Computed values

monoclinic AgSbBr4 (space group C2/c) was studied in r2SCAN+rVV10, where its barycentre of the filled part of the Br 4p band referenced to the valence band edge Ev equals -2.62 eV.

tetragonal RhGa5 (space group I4/mcm) was studied in r²SCAN, where its mean imaginary part of the interband dielectric function from 800 to 2500 nm equals 34.

Experimentally, GdPdBi (F-43m) has a band gap of 0.08 eV (polycrystal, Arrhenius slope of high-temperature resistivity). Within HSE06, half-Heusler GdPdBi is found to have a calculated electronic band gap of 0.34 eV.

tetragonal Ca2Pt4InSi3 (space group P-4m2) was studied in r²SCAN, where its Ca 3d contribution to N(EF) in states per eV per Ca atom equals 0.37, its Pt 5d contribution to N(EF) in states per eV per Pt atom equals 0.33, its In 5s contribution to N(EF) in states per eV per In atom equals 0.046, its In 5p contribution to N(EF) in states per eV per In atom equals 0.41 and its Si 3p contribution to N(EF) in states per eV per Si atom equals 0.45.

cubic Rb4CePa3S12 (space group Im-3m) was studied in r2SCAN+rVV10, where its main component Vzz of the EFG tensor at Rb equals -0.01 ×10²¹ V/m² and its main component Vzz of the EFG tensor at Ce equals 0.00 ×10²¹ V/m².

Within r2SCAN+rVV10, tetragonal K4H2S (space group I41/amd) is found to have a nearest-neighbour K–H distance of 2.81 Å and a nearest-neighbour K–S distance of 3.05 Å.

Within r²SCAN, monoclinic RhGaSn3 (space group C2/m) is found to have a Rh 4d orbital occupancy per atom of 8.5, a centre of gravity of the occupied Rh 4d states with respect to the Fermi energy of -2.87 eV, a Ga 4s orbital occupancy per atom of 1.2, a centre of gravity of the occupied Ga 4s states with respect to the Fermi energy of -6.08 eV, a Ga 4p orbital occupancy per atom of 1.9 and a centre of gravity of the occupied Ga 4p states with respect to the Fermi energy of -4.01 eV.

Within r²SCAN, orthorhombic Sr3Pd3Al2 (space group Pnma) is found to have a Pd 4d orbital occupancy per atom of 9.5, a centre of gravity of the occupied Pd 4d states with respect to the Fermi energy of -3.12 eV, an Al 3p orbital occupancy per atom of 2.5 and a centre of gravity of the occupied Al 3p states with respect to the Fermi energy of -2.15 eV.

Within r2SCAN+rVV10 shifted to the HSE06 gap, monoclinic Tl2(SeO3)3 (space group P21/c) is found to have a long-wavelength limit of the optical refractive index n∞ of 2.02, an electronic part of the relative permittivity (εel) of 4.07, a n(589 nm) of 2.09, a static electronic birefringence of 0.101, a birefringence Δn at 589 nm of 0.106 and an Abbe number of 19.

Ba8V7O22 (space group C2/m) was studied in HSE06, where its calculated electronic band gap equals 1.68 eV.

Within r2SCAN+rVV10, triclinic C16H24MnN6O10S4 (space group P-1) is found to have a spontaneous magnetization of 0.097 T.

trigonal CaTiIrO6 (space group P-31c) was studied in r²SCAN, where its absolute value of the spin moment μS at the Ir site (SOC included) equals 1.06 μB and its absolute value of the spin moment μS at the O site (SOC included) equals 0.16 μB.

Within r²SCAN, orthorhombic Co2Ga (space group Pnma) is found to have a Co 3d orbital occupancy per atom of 7.8, a centre of gravity of the occupied Co 3d states with respect to the Fermi energy of -2.60 eV, a Ga 4s orbital occupancy per atom of 1.2, a centre of gravity of the occupied Ga 4s states with respect to the Fermi energy of -7.76 eV, a Ga 4p orbital occupancy per atom of 2.6 and a centre of gravity of the occupied Ga 4p states with respect to the Fermi energy of -4.40 eV.

orthorhombic Cr3BO6 (space group Pnma) was studied in HSE06, where its calculated electronic band gap equals 4.23 eV.

monoclinic KTlGeSe3 (space group C2/m) was studied in r2SCAN+rVV10, where its energy separation between the two highest valence bands equals 0.07 eV.

Within r²SCAN, La3Ag3Al8 (space group Immm) (remark: metallic, and in good metals electrons carry most of the heat) is found to have a K/μ of 1.51, a longitudinal sound velocity of 5.21 km/s, a sound velocity vT (shear mode) of 3.09 km/s, an average sound velocity of 3.42 km/s, a Debye temperature of 369 K and a κ_min of 0.83 W/m-K.